Simulation summary

crystal, symmetry, system, functional, result, experiment
α-alane (aluminum hydride), -, under 20 GPa pressure, GW (G0W0 from PBE), theoretical VBM–CBM gap 4.49 eV, "AlH3 (R-3c) at ambient pressure: optical gap 3.72 eV (powder, UV-vis diffuse reflectance absorption edge)"
ZnLa, Pm-3m, -, r²SCAN, bulk elastic modulus 49 GPa, -